Calculated properties

Compound; Symmetry; System; Functional; Remark; Calculated band gap [eV]; observed
cubic cesium cadmium chloride; Pm-3m; -; PBE; -; 1.71; CsCdCl3 (P63/mmc): optical gap = 4.75 eV (optical absorption)
1T-hafnium diselenide; -; -; PBEsol0; -; 1.54; band gap = 1.13 eV (CdI2 type, indirect, optical absorption)
Ca₂Mg₄PBi₃; P3m1; -; HSE06; -; 1.05; -
Ni₂AlAs; Pmc2₁; +3% (100) biaxial strain; PW91; -; 0.00; -
rock-salt BaO; Fm-3m; -; GW (G0W0 from PBE); -; 3.39; band gap = 3.98 eV (NaCl structure, 2 K, direct, at X)
SnSi₃Se₈; P-4; -; PBEsol; -; 1.58; -
magnesium fluoride; Pa-3; -; GW (G0W0 from PBEsol); -; 11.19; MgF2 (P42/mnm): optical gap = 11.8 eV (single crystal, approximate one-photon absorption edge)
TaAg₃; Pm-3m; at the lattice parameters of TaRu₃; PBE; -; 0.00; -
niobium diantimonide; C2/m; -3.6% (010) biaxial strain; r2SCAN; -; 0.00; -
SiGe₇; Pmm2; -; AM05; -; 0.16; -
SbNbO₄; Pnna; -; PBEsol; -; 2.68; SbNbO4 (Pna21): band gap = 3.1 eV (powder, diffuse reflectance)
silicon diselenide; I-42d; -; GW (G0W0 from PBE); -; 3.35; SiSe2 (phase not stated): band gap = 2.4 eV
SiGe₃O₈; C2; under uniaxial strain of +3% in the [100] direction, other dimensions fixed; PBEsol; -; 3.72; -
Zn₂SSe; P3m1; P3m1 configuration, 12% heteroatomic pairs; PBE0@PBE; -; 3.01; -
RhPd; P4/mmm; ε_[110] = -1.2%, uniaxial; PBEsol; -; 0.00; -
SnSiO4; Cmmm; +3% shear strain between [010] and [100]; PBE0@PBE; -; 4.76; -
Ga6AlSb7; Imm2; +1% biaxial strain in the (001) plane; r2SCAN; -; 0.42; -
Co₃Rh; P-6m2; -; r2SCAN; -; 0.00; -
YAl₅N₆; P3m1; +4.5% (11-20) biaxial strain; HSE06@PBE; -; 3.52; -
Lu₂Co₃Si₅; Ibam; -; r2SCAN; -; 0.00; -
GaAl5N6; Amm2; -; LAK; -; 3.89; -
Cd₂AsPTe₆; Cm; ε_[010] = +1.5%, uniaxial; rev-vdW-DF2; doubtful: so small a gap may close between the k-points; 0.08; -
Cd₂MgSe₃; P3m1; -; r²SCAN0; -; 3.01; -
MgSn₃O₄; P4/mmm; -; PBEsol; -; 0.00; -
BaFCl; F-43m; -; WC; -; 6.18; -
zirconium nitride fluoride; F-43m; -; PBEsol; -; 3.20; -
Pb₂TiTaO₆; P4/mmm; ε_[110] = +1.6%, uniaxial; SCAN; -; 0.00; -
boron nitride; Fmm2; ε_[010] = -2%, uniaxial; LDA; -; 3.08; unstrained BN (h-BN, P63/mmc): band gap = 6.1 eV
GaAlN₂; P3m1; +2% (11-20) biaxial strain; PBEsol; -; 2.46; -
NbTaSi₄; F222; -; SCAN; -; 0.00; -
Fe₂CoPt; Pmmm; at the lattice parameters of Fe₂CoNi; LDA; -; 0.00; -
Cd3ZnS3Se; Pm; +2.25% uniaxial strain along [010]; HSE06; -; 2.21; -